First-principles data

When CCl₃F₃Si (C2/m) (at p = 1 GPa) is calculated with HSE06+D3, the calculated smallest direct gap is 7.841 eV.
We ran DFT (PBEsol) on LaInSeTe (R3m) and found that its volume is 32.7 Å³/atom.
We ran SevenNet-0 (machine-learned potential) on AuRbF₆ (R3̄) ((0001)-plane biaxial strain: +1%) and found that its volume is 18.1 Å³/atom.
We ran DFT-LDA on Sb2O3 (P21/m) and found that its calculated smallest direct gap is 2.903 eV. In the lab, Sb2O3 (orthorhombic, Pccn) shows an optical gap of 3.3 eV.
When Cu₄Pt₂Ni (R3m) is calculated with r2SCAN meta-GGA, the net magnetic moment is 0.18 μB/atom.
We ran TASK on MgRbAs (P4/nmm) and found that its calculated band gap is 3.28 eV.
We ran r2SCAN meta-GGA on SnNb₂Ti (P4₂/mmc) and found that its volume is 18.4 Å³/atom.
We ran HSE06 hybrid DFT on CoLa₂MgC (P4/mmm) (at p = 2 GPa) and found that its volume is 21.2 Å³/atom.
When Cu2CaSiS3Se (Cm) is calculated with DFT (PBEsol) (remark: without LO-TO splitting), the highest zone-center phonon frequency is 509 cm-1.
We ran HSE06 hybrid DFT on Na2HfCl4Br2 (C2/m) and found that its formation energy is -1.84 eV/atom.
We ran r2SCAN meta-GGA on ZnO (R3m) (-1% biaxial strain in the (10-10) plane) and found that its volume is 11.8 Å³/atom. As measured, unstrained ZnO (P63mc) has a volume of 11.90 Å³/atom (293 K, diffraction).
We ran MACE-MPA-0 (machine-learned potential) on TlLiO (Pmmn) (remark: doubtful: it relaxed to a cell whose proportions differ from the given one's by over 8%) and found that its shear modulus (Hill average) is 13.78 GPa, its Young's modulus (Hill average) is 35.82 GPa, its Poisson's ratio (Hill average) is 0.300, its longitudinal speed of sound in a polycrystal is 2.718 km/s, its transverse speed of sound in a polycrystal is 1.452 km/s and its elastic Debye temperature is 180.2 K.